{"compound": "Ca4BiSb3O14", "space_group": "C2/m", "method": "HSE06 hybrid DFT", "volume per atom [Å³ per atom]": 13.1}
{"compound": "W2VGeSi5", "space_group": "No. 107", "method": "r2SCAN meta-GGA", "volume per atom [Å³ per atom]": 13.4}
{"compound": "Zn4YCa", "space_group": "No. 71", "method": "GGA-PBEsol", "volume per atom [Å³ per atom]": 19.9}
{"compound": "Y4N2STe2", "space_group": "No. 12", "method": "PET-MAD-S 1.6 (machine-learned potential)", "volume per atom [Å³ per atom]": 24.2}
{"compound": "Y2Cu2Ga", "space_group": "C2/c", "method": "GGA-PBEsol", "volume per atom [Å³ per atom]": 19.0}
{"compound": "PtWNb6", "space_group": "No. 139", "method": "PET-OMAD-S (machine-learned potential)", "volume per atom [Å³ per atom]": 17.0}
{"compound": "Cu5Ni3", "space_group": "No. 69", "method": "PET-OMat-S (machine-learned potential)", "volume per atom [Å³ per atom]": 11.3}
{"compound": "Zn2Cd3Te5", "space_group": "No. 119", "method": "GGA-PBEsol", "volume per atom [Å³ per atom]": 31.6}
{"compound": "Co5Ru3", "space_group": "No. 25", "method": "GGA-PBEsol", "volume per atom [Å³ per atom]": 11.5}
{"compound": "In5AlCu4Ni4", "space_group": "No. 38", "method": "GGA-PBEsol", "volume per atom [Å³ per atom]": 14.4}
{"compound": "GaPd2RhSc4", "space_group": "No. 166", "method": "GGA-PBEsol", "volume per atom [Å³ per atom]": 17.4}
{"compound": "RhPd3La4", "space_group": "No. 8", "method": "MACE-MPA-0 (machine-learned potential)", "volume per atom [Å³ per atom]": 25.5}
{"compound": "Hf3ZrGaSi", "space_group": "C2", "method": "r2SCAN meta-GGA", "volume per atom [Å³ per atom]": 19.3}
{"compound": "zirconium tungstate (ZrW2O8)", "space_group": "No. 12", "method": "PET-OMat-S (machine-learned potential)", "volume per atom [Å³ per atom]": 18.4, "observed": "ZrW2O8 (P213): volume = 17.44 Å³/atom (diffraction)"}
{"compound": "CdZn3O8", "space_group": "No. 148", "method": "HSE06 hybrid DFT", "volume per atom [Å³ per atom]": 10.4}
{"compound": "Ca9TeSe2C9", "space_group": "No. 189", "method": "rSCAN", "volume per atom [Å³ per atom]": 19.5}